DFT results

- PbSrTa2O6 in P4/mmm, (110) in-plane biaxial strain of +1.5%: DFT (r2SCAN) cell volume per atom 13.4 Å^3/atom
- MoReSe4 in P-6m2: PBE+D3(BJ) a-axis lattice constant 3.254 Å, c 12.63 Å, mass density 8.573 g/cm3, ⟨dNN⟩ 2.525 Å, shortest Re–neighbor distance in the first coordination shell 2.526 Å, longest Re bond length in the first coordination shell 2.526 Å
- rutile ZnF2 in P42/mnm: PET-OMAD-S (machine-learned potential) lowest ω_opt(Γ) (< 0 if imaginary) -41.86 1/cm
- GeSi4C5 in I-4m2: DFT (PBEsol) single-crystal elastic constant C33 372.5 GPa, single-crystal elastic constant C44 230.0 GPa, Poisson's ratio (Voigt–Reuss–Hill average) 0.174, HV (empirical estimate) 26.94 GPa, polycrystalline longitudinal sound velocity 10.88 km/s, isotropic aggregate VS 6.829 km/s
- MgO, (111) in-plane biaxial strain of -2.4%: PET-OMAD-S (machine-learned potential) cell volume per atom 9.0 Å^3/atom [measured: unstrained MgO (Fm-3m): volume = 9.34 Å³/atom (diffraction)]
- W2TeO9 in Cmmm, sheared by +3% between the [001] and [010] axes: PBE0@PBE computed energy gap 2.87 eV
- KGdIr2S6 in P4/mmm, pressure: 1 GPa: DFT (PBE) cell volume per atom 20.3 Å^3/atom
- Mg3SnO4 in Cmmm: DFT (r2SCAN) cell volume per atom 11.2 Å^3/atom
- EuSnN2 in P3m1, ε_biax = +1.6% in the (0001) plane, all other strains zero: DFT (r2SCAN) (remark: doubtful: the average over energy may be far from the value at the Fermi level itself, and can even change the other way) DOS near EF (about ±0.2 eV) 0.661 states/eV per atom
- PbIn in R-3m: DFT (PBEsol) DOS near EF (about ±0.2 eV) 0.451 states/eV per atom, average band velocity magnitude at EF 12.02 10⁵ m/s, isotropically averaged Drude plasma energy 8.524 eV, intraband plasma frequency ωp (E ∥ ab) 8.552 eV, ωp ∥ c 8.467 eV, direction-averaged ρλ 8.980 10⁻¹⁶ Ω m²
- B6N5P in R3, (0001) in-plane biaxial strain of -3.6%: PET-OMat-S (machine-learned potential) elastic strain energy 52.12 meV/atom, ⟨σ∥⟩ (tension positive) -36.18 GPa
- Ta2O5 in P-1: PET-MAD-S 1.6 (machine-learned potential) cell volume per atom 13.8 Å^3/atom [measured: Ta2O5 (Pmmm): volume = 12.73 Å³/atom (diffraction)]
- ScGa2N3 in Cm: PET-MAD-S 1.6 (machine-learned potential) lowest ω_opt(Γ) (< 0 if imaginary) 120.2 1/cm
- ordered Zr0.5Ti0.5S2 in P-4m2, pressure: 4 GPa: RPBE cell volume per atom 19.2 Å^3/atom
- CdMn2ZnSe4 in Pm: MACE-MPA-0 (machine-learned potential) (remark: not the ground state) incompressibility 45 GPa
- LaIrGe in I41md: DFT (r2SCAN) DOS near EF (about ±0.2 eV) 0.431 states/eV per atom
- Cu2NiSn in Fm-3m: DFT (PBEsol) DOS near EF (about ±0.2 eV) 0.422 states/eV per atom, average band velocity magnitude at EF 7.552 10⁵ m/s
- Li2IrIn in F-43m: DFT (PBEsol) E_f -0.24 eV per atom
- CsGeCl3 in R3m: GW (G0W0@PBE) computed energy gap 2.52 eV
- TlBiSe2 in R-3m: PW91 cell volume per atom 31.1 Å^3/atom
- ordered NiGe0.25Si0.75 in P21: SevenNet-l3i5 (machine-learned potential) cell volume per atom 11.9 Å^3/atom
- ordered Ga0.25Al0.75N in P3m1, -0.8% strain applied along the [0001] axis: PET-MAD-S 1.6+D3(BJ) (machine-learned potential) (remark: without LO-TO splitting) maximum zone-center phonon frequency (no LO-TO splitting) 829 1/cm
- hexagonal close-packed Al, starting from hexagonal close packing: DFT (PBEsol) incompressibility 79 GPa [measured: Al (Fm-3m): bulk modulus = 70 GPa (typical value)]
- fcc Ir in Fm-3m: DFT (PBE) incompressibility 351 GPa [measured: bulk modulus = 357 GPa]